Computed values

Calculations on AgBrPbS (P4/nmm) with hybrid DFT (HSE06) yield a calculated E_g of 0.00 eV.

With hybrid DFT (HSE06), we obtain for CoFe2MnNi (Fmm2) a calculated E_g of 0.00 eV.

With DFT (r2SCAN), we obtain for CGe5Si5Ta (P3m1) a calculated E_g of 0.00 eV.

Calculations on Al5NiRu4 (C2/m) (-1.5% uniaxial deformation along [010]) with DFT (PBEsol) yield a calculated E_g of 0.00 eV.

With DFT (LDA), we obtain for Al5Cu3Ru (I-4m2) (+2.4% uniaxial deformation along [100]) a calculated E_g of 0.00 eV.

With hybrid DFT (HSE06), we obtain for In2Al4As5Sb (P3m1) (+0.5% biaxial strain in the (0001) plane) a calculated E_g of 1.13 eV.

Experiment gives unstrained InPd (B2, Pm-3m) a band gap of 0 eV (a metal, no gap). With hybrid DFT (HSE06), we obtain for InPd (Pm-3m) (ε_biax = -3% in the (111) plane) a calculated E_g of 0.00 eV.

With rev-vdW-DF2, we obtain for Pt2Se5TeTi (Cm) (using the ZrPt2Se5Te cell parameters) (remark: doubtful: the gap is so narrow that the bands may be crossed or inverted) a calculated E_g of 0.04 eV.

With HSE06+D3(BJ), we obtain for C6H16ClN (P31c) (pressurized to 1 GPa) a calculated E_g of 7.42 eV.

With DFT (PBEsol), we obtain for NiPdRu2Sn4Ta4 (I-4) a calculated E_g of 0.46 eV.

Calculations on AlAs2Ga2P (Imm2) (ε_biax = -3% in the (010) plane) with HSE06@PBE yield a calculated E_g of 1.46 eV.

In the lab, Al3U (Pm-3m) shows a band gap of 0 eV (a metal, no gap). With hybrid DFT (HSE06), we obtain for L12 Al3U (remark: not the ground state) a calculated E_g of 0.00 eV.

Calculations on Al2GaIn3Sb6 (C222) with GW (G0W0@HSE06) yield a calculated E_g of 1.06 eV.

Calculations on Cd2HgZnS4 (Cm) with DFT (r2SCAN) yield a calculated E_g of 1.08 eV.

Experimentally, unstrained Cu2Se4SnZn (tetragonal (kesterite or stannite), I-4) has a band gap of 0.95 eV (300 K, spectroscopic ellipsometry). With hybrid DFT (HSE06), we obtain for stannite Cu2Se4SnZn (+6.75% shear, axes [110] and [001]) a calculated E_g of 0.51 eV.

With ωB97X, we obtain for O16SeSr2TeV4 (C2/m) (+1.5% uniaxial deformation along [100]) a calculated E_g of 7.24 eV.

Calculations on Ni7Ga (I4/mmm) (on the lattice of Fe7Ga) with hybrid DFT (HSE06) yield a calculated E_g of 0.00 eV.

With hybrid DFT (HSE06), we obtain for La2GaAl2Sb (P-6m2) a calculated E_g of 0.00 eV.

Calculations on Lu2SSe2 (Immm) with CAM-B3LYP yield a calculated E_g of 4.61 eV.

With B3LYP, we obtain for O3SZn4 (I-42m) (+1.6% uniaxial deformation along [110]) a calculated E_g of 2.61 eV.

Calculations on Ag4NiPtSe4 (Cm) (on the lattice of Na4NiPtSe4) with DFT (r2SCAN) (remark: doubtful: the gap is so narrow that the bands may be crossed or inverted) yield a calculated E_g of 0.12 eV.

Calculations on Cu2GaRhSc4 (R-3m) with PBEsol+DMFT yield a calculated E_g of 0.00 eV.

With r²SCAN+D3(BJ)-ATM, we obtain for Ti4SnSiC2 (P-6m2) (-0.5% uniaxial strain along [11-20]) a calculated E_g of 0.00 eV.

Calculations on AgCoRu6 (P2/m) (using the CoAgCu6 cell parameters) with hybrid DFT (HSE06) yield a calculated E_g of 0.00 eV.